DFT results

Cu2NiSn (space group Fm-3m)
functional: optB88-vdW
formation energy per atom: 0.1 eV/atom
lab value: Cu2NiSn (alloy, Fm-3m): formation enthalpy -56.39 kJ/mol (298 K, tin solution drop calorimetry)

In4As3P (space group P-43m)
functional: GFN1-xTB (tight binding)
average volume per atom: 28 Å3/atom

ZnHgSnTe₃ (space group #8)
functional: MACE-MPA-0+D3(BJ) (machine-learned potential)
formation energy per atom: -0.1 eV/atom

Ti₂SrBaO₆ (space group #6), -3% uniaxial strain along [100]
functional: PBE
average volume per atom: 13 Å3/atom

ordered Cd₀.₅Zn₀.₅O (space group #160)
functional: WC
formation energy per atom: -1.2 eV/atom

SiC (space group P-6m2)
functional: GFN1-xTB (tight binding)
average volume per atom: 10 Å3/atom
lab value: SiC (24-layer polytype, R3m): volume 10.37 Å³/atom (diffraction)

NbYO₄ (space group #115)
functional: PBEsol
remark: doubtful: it includes the strain energy of another functional's geometry
formation energy per atom: -3.1 eV/atom

MoYSe₃ (space group #156)
functional: PBE
theoretical electronic band gap: 0.0 eV

AuLiF₆ (space group #148), +1.6% biaxial strain in the (0001) plane, other dimensions held
functional: r2SCAN
theoretical direct band gap: 2.647 eV

hexagonal InN, -0.75% uniaxial strain along [1-100]
functional: GFN1-xTB (tight binding)
E(ε) − E(0): 0.257 meV/atom
uniaxial stress (tension positive): -0.632 GPa

GaIn₅Se₆, freestanding sheet
functional: PBE0@PBE
remark: doubtful
conduction band minimum below the vacuum level: 3.8 eV

B27 TiSi
functional: LDA
average volume per atom: 14 Å3/atom